First-principles data

PBEsol run on PdSrBr6 (No. 148) finished: minimum optical phonon frequency ω_min at the Γ point (imaginary modes negative) = 47.76 cm^-1
MS-PBEl run on CuScF6 (No. 166) finished: calculated band-gap energy = 1.03 eV
HSE06+D3 run on InSeS (No. 12) finished: volume per atom = 23.2 Å3/atom
rev-vdW-DF2 run on CTe2 (No. 60) (remark: doubtful) finished: hole effective mass (harmonic mean over directions) = 0.320 m₀
PBEsol run on Pt2Nb3Hf3 (No. 25), on the lattice of Ta3Nb3Pt2 finished: K0 = 240 GPa
optPBE-vdW run on NiTiGe (No. 189), -1.6% biaxial strain in the (10-10) plane finished: volume per atom = 13.9 Å3/atom
r²SCAN run on Zn2SnSiBi4 (No. 82) finished: volume per atom = 32.6 Å3/atom
MN15-L run on CoPd (R-3m), at 12 GPa finished: net magnetization = 1.12 μ_B/atom; vs expt.: CoPd (alloy, Fm-3m) at ambient pressure: saturation moment per atom 1.165 μB (magnetic induction)
PBEsol run on Nb4GaC2 (R-3m), +1% uniaxial strain along [11-20] finished: volume per atom = 14.1 Å3/atom
r²SCAN+D3(BJ) run on Xe (No. 225) finished: calculated band-gap energy = 6.94 eV; vs expt.: Xe (fcc, Fm-3m): band gap 9.3 eV
SCAN run on Ag2CaC2O6 (No. 147) (remark: doubtful: it includes the strain energy of another functional's geometry) finished: formation energy from the elements = -1.56 eV per atom
HSE06 run on C6H8Cl2N2Pd (No. 13), -1% biaxial strain in the (010) plane finished: calculated direct gap Eg,dir = 2.885 eV
HSE06 run on InB4PSb4 (I-4) finished: formation energy from the elements = 0.29 eV per atom
MACE-MPA-0 (machine-learned potential) run on Nb11Ti (No. 71) finished: minimum optical phonon frequency ω_min at the Γ point (imaginary modes negative) = 92.01 cm^-1
LDA+SOC run on body-centered cubic Nb, +5.4% shear strain between [110] and [001] finished: density of states within about 0.2 eV of the Fermi energy = 1.557 states/eV per atom, average Fermi velocity = 5.432 10⁵ m/s
PBEsol run on Ag2ZnSnS2Te2 (Ama2) finished: formation energy from the elements = -0.19 eV per atom